O_C in HfZrCN (space group R3m) (substituted fraction x = 1/7) was studied in DFT (PBE), where its cell parameter a equals 3.265 Å, its unit cell dimension c equals 16.02 Å, its doped-site bond distance d_avg, averaged over the 6 nearest neighbours equals 2.377 Å and its volumetric strain based on volume per atom equals -0.406 %.
Within DFT (r2SCAN), Bi_Ti in ordered Hf0.5Ti0.5O2 (space group C2/m) (25% Bi-doped) is found to have a cell parameter a of 12.95 Å, a length of lattice vector b of 3.892 Å, a unit cell dimension c of 6.910 Å, a doped-site bond distance d_avg, averaged over the 6 nearest neighbours of 2.214 Å and a volumetric strain based on volume per atom of 5.300 %.
Sb_Sn (site 2 of 2) in ordered Sn0.2Ge0.8 (space group Cm) (substituted fraction x = 1/6) was studied in DFT (PBEsol), where its cell parameter a equals 7.194 Å, its length of lattice vector b equals 4.148 Å, its unit cell dimension c equals 17.19 Å, its doped-site bond distance d_avg, averaged over the 4 nearest neighbours equals 2.643 Å and its volumetric strain based on volume per atom equals 0.784 %.
Within DFT (PBEsol), Zn_Al (next to 4 As) in ordered Al0.75In0.25P0.25As0.75 (space group Pm) (substituted fraction x = 1/12) is found to have a cell parameter a of 6.684 Å, a length of lattice vector b of 4.010 Å, a unit cell dimension c of 6.954 Å, a doped-site bond distance d_avg, averaged over the 4 nearest neighbours of 2.421 Å and a volumetric strain based on volume per atom of -0.379 %.
Within DFT (PBEsol), InAl2Sb2As (space group P3m1) is found to have a cell parameter a of 4.347 Å and a unit cell dimension c of 10.59 Å.
wurtzite GaP (space group P63mc) was studied in DFT (PBE), where its cell parameter a equals 3.881 Å, its unit cell dimension c equals 6.395 Å, its calculated density equals 4.008 g/cm³, its average nearest-neighbor distance equals 2.381 Å and its mean interatomic distance between phosphorus and its 4 nearest neighbouring atoms equals 2.384 Å. Experiment gives GaP (F-43m) a density of 4.13 g/cm³ (theoretical density). Experiment gives GaP (P63mc) a = 3.842, c = 6.335 Å (nanostructure, synchrotron X-ray diffraction).
Within DFT (PBE), the palladium bismuth antimonide Pd2BiSb (space group P-6m2) is found to have a cell parameter a of 4.215 Å, a unit cell dimension c of 5.778 Å, a calculated density of 10.15 g/cm³, an average nearest-neighbor distance of 2.815 Å and a shortest interatomic distance of 2.800 Å.
InGaN2 (space group P3m1) was studied in DFT (PBE), where its cell parameter a equals 3.398 Å, its unit cell dimension c equals 5.562 Å, its calculated density equals 6.346 g/cm³, its average nearest-neighbor distance equals 2.017 Å and its mean interatomic distance between gallium and its 4 nearest neighbouring atoms equals 2.025 Å.
Bi substituting for Sn in Cs2SnI6 (space group Fm-3m) (1 in 4) was studied in DFT (PBEsol), where its cell parameter a equals 11.57 Å, its doped-site bond distance d_avg, averaged over the 6 nearest neighbours equals 3.052 Å and its volumetric strain based on volume per atom equals 0.576 %.
Within DFT (PBEsol), Si_Al in fluorite-type PtAl2 (substituted fraction x = 1/16) is found to have a cell parameter a of 5.883 Å, a doped-site bond distance d_avg, averaged over the 4 nearest neighbours of 2.493 Å and a volumetric strain based on volume per atom of -0.664 %.
Vanadium at the Ti position in lithium strontium titanium hydride LiSrTiH6 (space group F-43m) (substituted fraction x = 1/4) was studied in DFT (PBEsol), where its cell parameter a equals 7.542 Å, its doped-site bond distance d_avg, averaged over the 6 nearest neighbours equals 1.803 Å and its volumetric strain based on volume per atom equals -1.011 %.
Within rev-vdW-DF2, Bi_Te in 1T-TiTe2 (25% Bi doping, -1.6% biaxial strain in the (0001) plane) is found to have a cell parameter a of 3.693 Å, a unit cell dimension c of 6.720 Å, a doped-site bond distance d_avg, averaged over the 3 nearest neighbours of 2.978 Å and a volumetric strain based on volume per atom of 1.966 %.